At the r²SCAN+rVV10 level, C18H20N2O4S2 in P-1, no. 2 shows a K0 of 16 GPa.
According to r²SCAN+U, CeCr(PO4)2 in P-3 has a K0 of 70 GPa.
At the DFT (r2SCAN) level, AlZr2 in I4/mcm, no. 140 shows a K0 of 104 GPa.
At the r²SCAN+rVV10 level, Ba3Ag2Te4 in C2/m shows a K0 of 36 GPa.
At the DFT (r2SCAN) level, CaCoIn4 in Pmma shows a K0 of 57 GPa.
According to DFT (r2SCAN), Gd2OS2 in P21/c, no. 14 has a K0 of 93 GPa.
According to r²SCAN+rVV10, Y5SbTe5 in C2/m, no. 12 has a K0 of 54 GPa.
At the DFT (r2SCAN) level, Ga5ZnTi4 in P4/m, no. 83 shows a K0 of 119 GPa.
According to DFT (r2SCAN), TaNdO4 in P21/c, no. 14 has a K0 of 153 GPa.
According to DFT (r2SCAN), Zn2Cu2Ba in C2/c, no. 15 has a K0 of 49 GPa.
At the DFT (r2SCAN) level, Sn2Cu4Sr in I4/mcm, no. 140 shows a K0 of 84 GPa.
According to DFT (r2SCAN), GeSi2P4 in P-42m, no. 111 has a K0 of 73 GPa.
According to DFT (r2SCAN), FeSi2 in P4/mmm, no. 123 has a K0 of 197 GPa. In the lab, it shows a bulk modulus of 182 GPa (α).
According to DFT (r2SCAN), VScP in Pnma, no. 62 has a K0 of 137 GPa.
According to DFT (r2SCAN), TeSe3O9 in Cc, no. 9 has a K0 of 22 GPa.
According to DFT (r2SCAN), cubic NbC has a K0 of 313 GPa. In experiments on NbC (Fm-3m), the bulk modulus is 281 GPa (powder, synchrotron X-ray diffraction in a diamond anvil cell to 38 GPa).